Cu2Ir4TiZr (P4/mmm), superlattice period 1 + 1 by PBEsol → volume 14.2 Å³/atom
Sn2Ge2SSe3 (Pm), superlattice period 2 + 2 by r2SCAN+rVV10 → density 5.422 g/cm³, mean distance to the nearest neighbour 2.581 Å, lattice constant a 4.572 Å, lattice constant b 3.913 Å, lattice constant c 11.16 Å, β of the conventional cell 90.01 °
LuLaCa4Ge2N2 (P4/mmm), superlattice period 1 + 1 by r²SCAN → volume 21.9 Å³/atom
Ca2Mg4Se3S3 (P2/c), 2 + 2 superlattice by r²SCAN → hole mass (harmonic mean over directions) 0.518 m_e
BiTaTi (P4/nmm) by r²SCAN → formation energy 0.08 eV/atom
hexagonal La2O3 (P-3m1) by HSE06 → volume 16.3 Å³/atom; vs experiment: La2O3 (Ia-3): volume = 18.62 Å³/atom (diffraction)
SnNi3 (Pmmn) by PBEsol → formation energy -0.23 eV/atom; vs experiment: SnNi3 (LT, P63/mmc): formation enthalpy = -93.8 kJ/mol (298 K)
Nb2Te2S (C2/m) by GAM → density of states within about 0.4 eV of the Fermi level 0.385 states/eV per atom
GaAl2InAs2Sb2 (P1) by HSE06 → volume 27.1 Å³/atom
InYN (P3m1), superlattice period 2 + 2 by r²SCAN → volume 18.4 Å³/atom
LaCoInGaBi (Pmm2), 2 + 2 superlattice by PBEsol → volume 23.4 Å³/atom
Ni3Cu3C2 (R32), superlattice period 1 + 1 by PET-OMat-S (machine-learned potential) → shear modulus (Hill average) 58.46 GPa, Young's modulus (Hill average) 155.0 GPa, highest zone-centre vibration of the computed cell 665.4 cm⁻¹, Poisson's ratio (Hill average) 0.325, longitudinal speed of sound in a polycrystal 5.388 km/s, transverse speed of sound in a polycrystal 2.742 km/s